First-principles data

compound & symmetry & system & method & remark & result & experimental value \\
\hline
Zr3Fe4Sb2 & P-62m & +3% uniaxial strain along [11-20] & SCAN & doubtful: the average over energy may be far from the value at the Fermi level itself, and can even change the other way & density of states within about 0.2 eV of the Fermi level 0.752 states/eV per atom & - \\
Na$_4$Li$_2$Mn$_3$O$_6$ & C2/c & - & PBE+U & - & lattice constant a 12.26 Å; lattice constant b 11.62 Å; lattice constant c 5.920 Å; β of the conventional cell 115.8 ° & - \\
silicon dioxide & P6$_3$22 & - & DFT (PBEsol) & - & volume 15.0 Å³/atom & SiO2 (P3221): volume = 12.56 Å³/atom (diffraction) \\
ordered Si$_{0.5}$Ge$_{0.5}$ & P-3m1 & (0001) biaxial strain, ε = +4.5% & PET-OMAD-S (machine-learned potential) & - & volume 22.8 Å³/atom & - \\
ordered ZnS$_{0.5}$Se$_{0.5}$ & P3m1 & +1.5% uniaxial strain parallel to [11-20] & rSCAN & - & computed smallest direct gap 2.038 eV & - \\
rhombohedral BFO & - & - & SCAN & - & largest spin moment on one atom 3.957 μB & ordered moment = 3.9 μB (for Fe, give or take 0.2, including the spin that spreads onto neighbouring oxygen, at 5 K, by inelastic neutron scattering, on a single crystal) \\
PbCaSb$_4$O$_{12}$ & P-31m & +1% uniaxial strain parallel to [1-100] & DFT (PBEsol) & - & mean transverse strain -0.364 % & - \\
MoTi$_7$N$_8$ & P2/m & - & PET-OMAD-S (machine-learned potential) & - & volume 9.3 Å³/atom & - \\
Co$_2$Ni$_2$As$_3$P & Pmm2 & at 20 GPa & DFT (PBEsol) & - & volume 12.0 Å³/atom & - \\
51R-silicon carbide & R3m & ε = +1.5% along [0001], all other strain components zero & r2SCAN meta-GGA & - & energy relative to the unstrained cell 4.076 meV/atom; uniaxial stress, positive in tension 8.325 GPa & - \\
Pb$_2$HfTiO$_6$ & Pmm2 & - & DFT (PBEsol) & doubtful & mean distance from the Hf site to its 6 nearest neighbours 2.066 Å & - \\
Sc4InGaN6 & Pm & - & HSE06+D3(BJ)-ATM & - & computed band gap 2.18 eV & - \\
IrCo$_2$Ni & P4/mmm & - & DFT (PBE) & - & lattice constant a 2.597 Å; lattice constant c 7.089 Å; density 12.81 g/cm³; mean distance to the nearest neighbour 2.523 Å; shortest distance from Ir to its first shell of neighbours 2.597 Å; longest distance from Ir to its first shell of neighbours 2.607 Å & - \\
Pb$_4$HfZrSn$_2$O$_{12}$ & Amm2 & (100) biaxial strain, ε = -0.5% & DFT (PBEsol) & - & volume 13.9 Å³/atom & - \\
zirconium dioxide & P4$_2$/nmc & +1% uniaxial strain parallel to [110] & HSE06@PBE & - & computed band gap 6.00 eV & unstrained ZrO2 (tetragonal, P42/nmc): band gap = 5.8 eV \\
ruthenium metal & - & - & GFN1-xTB (tight binding) & without LO-TO splitting & highest zone-center phonon frequency 200 cm-1 & - \\
HfZrSiGeTe$_8$ & - & 2D sheet, uniaxial Δa/a$_0$ = +1%, with a the shortest lattice vector & DFT (PBE) & - & transverse strain in the plane -0.098 % & - \\
MnFeCo$_3$Ni$_3$ & P4mm & +3% uniaxial strain parallel to [001] & DFT (PBEsol) & - & mean transverse strain -0.928 % & - \\
ZrPtP2I2 & Pm & - & PBE+D3(BJ) & - & volume 23.3 Å³/atom & - \\
GeC & - & sheet, +1.6% uniaxial strain along a shortest lattice vector & DFT (PBEsol) & - & mean distance to the nearest neighbour 1.870 Å; height between the outermost atoms 0.000 Å; shortest distance from Ge to its first shell of neighbours 1.870 Å; longest distance from Ge to its first shell of neighbours 1.881 Å; transverse strain in the plane -0.541 % & - \\
Au$_2$PbPSb & Amm2 & +3.6% uniaxial strain parallel to [010] & DFT (PBEsol) & - & lattice constant a 11.88 Å; lattice constant b 3.646 Å; lattice constant c 11.94 Å; density 9.680 g/cm³; mean distance to the nearest neighbour 2.488 Å; shortest distance from Sb to its first shell of neighbours 2.504 Å & - \\
ordered Ga$_{0.75}$Al$_{0.25}$N & Pm & (001) in-plane biaxial strain of +2%, no out-of-plane cell relaxation & DFT (PBEsol) & - & computed band gap 2.04 eV & Ga0.75Al0.25N (alloy, P63mc): band gap = 3.95 eV (film, 106 nm, 300 K, spectroscopic ellipsometry) \\
TaAsI & P3m1 & - & DFT-LDA & - & computed band gap 0.00 eV & - \\
W$_6$ZnSiSe$_6$ & P-6 & +1.5% uniaxial strain parallel to [0001] & DFT (PBE) & - & volume 19.6 Å³/atom & - \\
Hf$_2$Au & I4/mmm & - & DFT (PBE) & - & computed band gap 0.00 eV & - \\
ferroelectric lithium tantalate & - & (0001) biaxial strain, ε = -1.2% & SevenNet-l3i5+D3(BJ) (machine-learned potential) & - & lowest optical phonon at the zone centre (negative if imaginary) 137.2 cm⁻¹ & - \\
KSc$_2$TaO$_6$ & P4mm & - & DFT (PBE) & - & formation energy -2.86 eV/atom & - \\
ordered W$_{0.875}$Mo$_{0.125}$ & P-4m2 & +0.8% uniaxial strain parallel to [001] & EAM (force field) & - & energy relative to the unstrained cell 1.439 meV/atom; uniaxial stress, positive in tension 3.459 GPa & - \\
TiSn$_3$O$_6$ & P4/mmm & - & r2SCAN0 & - & computed smallest direct gap 3.323 eV & - \\
ordered Ga$_{0.5}$Al$_{0.5}$N & P3m1 & (10-10) in-plane biaxial strain of +1.5%, no out-of-plane cell relaxation & DFT-LDA & - & energy relative to the unstrained cell 7.199 meV/atom; mean in-plane stress, positive in tension 6.950 GPa & - \\
LaYAl$_2$O$_6$ & R32 & (0001) biaxial strain, ε = -1% & DFT (PBE) & - & lattice constant a 5.309 Å; lattice constant c 13.06 Å; density 5.902 g/cm³; mean distance to the nearest neighbour 1.991 Å; shortest distance from Y to its first shell of neighbours 2.279 Å; longest distance from Y to its first shell of neighbours 2.279 Å & - \\
ordered SnS$_{0.6}$Se$_{1.4}$ & Cm & (010) biaxial strain, ε = +0.8% & PBE+D3(BJ) & - & lattice constant a 13.70 Å; lattice constant b 3.778 Å; lattice constant c 14.57 Å; density 5.488 g/cm³; mean distance to the nearest neighbour 2.669 Å; shortest distance from Sn to its first shell of neighbours 2.604 Å & - \\